- monoclinic Mo3TaS5Te3 (space group Pm, no. 6): PBE+D3(BJ) lattice constant a 5.733 Å, lattice constant b 3.214 Å, lattice constant c 13.04 Å
- orthorhombic AuK3Si4 (space group Pmmn, no. 59): PET-MAD-S 1.6 (machine-learned potential) shear modulus (Hill average) 11.51 GPa, Young's modulus (Hill average) 29.83 GPa, highest zone-centre vibration of the computed cell 461.7 cm⁻¹, Poisson's ratio (Hill average) 0.296, longitudinal speed of sound in a polycrystal 3.611 km/s, transverse speed of sound in a polycrystal 1.945 km/s
- rock-salt ZrN (space group Fm-3m, no. 225): DFT (PBEsol) lattice constant a 4.544 Å [expt.: a = 4.575 Å]
- trigonal ordered GaTe0.25Se0.75 (space group P3m1, no. 156): HSE06@PBE calculated widest gap near the Fermi level 0.849 eV, calculated gap between filled and empty levels 0.849 eV
- monoclinic ordered Cd0.25Mg0.75O(010) (space group Cm, no. 8), t_film = 6.7 Å: DFT (PBE) electron affinity 3.6 eV
- hexagonal AgMo2KC2 (space group P-6m2, no. 187), neutral Mo vacancy, supercell of 24 atoms: DFT (PBE) density of states within about 0.4 eV of the Fermi level 0.584 states/eV per atom
- paraelectric SbSI (space group Pnma, no. 62), Si on the Sb site, 1 of 8 replaced: r2SCAN+D3(BJ) lattice constant a 8.665 Å, lattice constant b 4.065 Å, lattice constant c 10.28 Å, mean distance from the doped site to its 3 nearest neighbours 2.181 Å, change in volume per atom 0.112 %
- cubic ordered Sn0.5Ge0.5(110) (space group F-43m, no. 216), hydrogen-terminated film, 6.6 Å thick: optB88-vdW ionization potential 4.9 eV
- HfZrTa4Nb6N12 (space group Cm): rev-vdW-DF2 (remark: doubtful: it includes the strain energy of another functional's geometry) energy of mixing from HfTa2Nb3N6 and ZrTa2Nb3N6 in the Pm structure -0.515 meV/atom
- Be2ZnCd3Te6 (space group P1): DFT (PBEsol) calculated widest gap near the Fermi level 1.354 eV, calculated gap between filled and empty levels 1.354 eV
- rhombohedral GaInS3(10-10) (space group R32, no. 155), t_film = 3.7 Å: DFT (PBE) electron affinity 4.5 eV
- trigonal ordered Sc0.5In0.5N (space group P3m1, no. 156): r2SCAN+D3(BJ) shear modulus (Hill average) 49.71 GPa, Young's modulus (Hill average) 133.8 GPa, elastic constant C11 234.4 GPa, elastic constant C12 129.7 GPa, elastic constant C13 111.9 GPa, elastic constant C33 161.1 GPa
- rock-salt HfN (space group Fm-3m), (001) surface, 4.5 Å film: DFT (PBEsol) surface energy 1.7 J/m²
- L12 Ir3Hf: r2SCAN meta-GGA calculated band gap 0.0 eV
- SnGe2N4 (space group Imma), C substituting for N (next to 3 Ge and 1 Sn), 6.25% C: vdW-DF-cx calculated widest gap near the Fermi level 0.256 eV, calculated gap between filled and empty levels 0.000 eV
- TiNiGe2 (space group Pmn21), (110) surface, 9.8 Å film: r2SCAN meta-GGA surface energy 0.8 J/m²
- monoclinic NbCl4 (space group C2/m, no. 12): PBE+D3(BJ) mean electron mass 2.19 electron masses
- ScInO3 (space group R3c), neutral Cu interstitial, 40-atom cell, from the pure elements: DFT (PBEsol) defect formation energy 3.8 eV
- In5P3Sb2 (space group I-4m2), (100) surface, 4.3 Å film: DFT (PBEsol) ionization potential 4.8 eV
- rhombohedral ZnCdMg2O4 (space group R-3m, no. 166): DFT (PBE) mean electron mass 0.26 electron masses
- trigonal ordered Sn0.25Ge0.75 (space group P3m1, no. 156): optB86b-vdW density of states within about 0.4 eV of the Fermi level 0.123 states/eV per atom
- trigonal Ca2SrF6(10-10) (space group P-3m1, no. 164), t_film = 13.6 Å: r2SCAN meta-GGA surface energy 0.8 J/m²
- orthorhombic Ag2Na3Cl5 (space group Immm, no. 71), neutral Ag vacancy, supercell of 30 atoms: r2SCAN meta-GGA (remark: doubtful) net spin moment of the cell 0.998 μB
- stishovite (SiO2) (space group P42/mnm), (001) surface, 6.7 Å film: RPBE calculated band gap 2.2 eV [expt.: bulk SiO2 (P42/mnm): optical gap 8.75 eV (single crystal, 290 K, optical absorption threshold)]
- orthorhombic Hf3CN2(001) (space group Immm, no. 71), t_film = 19.3 Å: r2SCAN+SOC work function 2.7 eV
- hexagonal Lu (space group P63/mmc, no. 194): DFT (PBE) lattice constant a 3.513 Å, lattice constant c 5.462 Å, density 9.956 g/cm³, mean distance to the nearest neighbour 3.402 Å, shortest distance between two atoms 3.402 Å [expt.: a = 3.5, c = 5.5 Å (hcp), density 9.84 g/cm³ (hcp)]
- zinc-blende Si0.5Ge0.5(110), hydrogen-terminated film, 4.0 Å thick: optB86b-vdW electron affinity 3.0 eV
- trigonal ordered Ga0.5Al0.5N (space group P3m1, no. 156): DFT (PBE) calculated smallest direct gap 2.696 eV
- beta-Y2Si2O7 (space group C2/m): MS2 (remark: doubtful: it includes the strain energy of another functional's geometry) energy of formation -3.4 eV per atom
- orthorhombic TiSiO4(100) (space group Cmmm, no. 65), t_film = 15.7 Å: SevenNet-l3i5 (machine-learned potential) surface energy 0.7 J/m²
- O3-ScNaO2(11-20), t_film = 4.7 Å: RPBE ionization potential 3.8 eV
- InSb(110), t_film = 9.4 Å: DFT-LDA ionization potential 4.8 eV [expt.: ionisation energy 4.84 eV (single crystal, (110) face, 1x1 surface)]